Within a Pourbaix diagram (r²SCAN, with tabulated energies of ions and oxides), Pt₆Mg₂B [Fm3̄m] (pH: 0) is found to have an energy above the Pourbaix hull at pH = 0 and E = 0.7 V of 1.30 eV per atom, an atomic fraction lost to dissolution or gas evolution at pH 0 and 0.7 V (excluding O and H) of 33 % and a volume of O-bearing solid corrosion products normalized to the volume of material consumed (pH 0, 0.7 V) of 0.0.